Simulation summary

* HfTaSe2Te2 [P2/m]: rev-vdW-DF2 lowest optical phonon at the zone centre (negative if imaginary) 70.83 cm⁻¹
* SnHgAg2S4 [#121]: PET-OMat-S (machine-learned potential) elastic constant C44 22.06 GPa, highest zone-centre vibration of the computed cell 308.8 cm⁻¹, Poisson's ratio (Hill average) 0.361, longitudinal speed of sound in a polycrystal 3.609 km/s, transverse speed of sound in a polycrystal 1.685 km/s, elastic Debye temperature 192.2 K
* pyrite-type lead dioxide: WC (remark: without LO-TO splitting) top optical phonon 527 cm-1; vs experimental value: PbO2 (P42/mnm): highest zone-centre phonon 653 cm⁻¹ (Raman)
* AlSc2N3 [#71]: BEEF-vdW volume 10.6 Å³/atom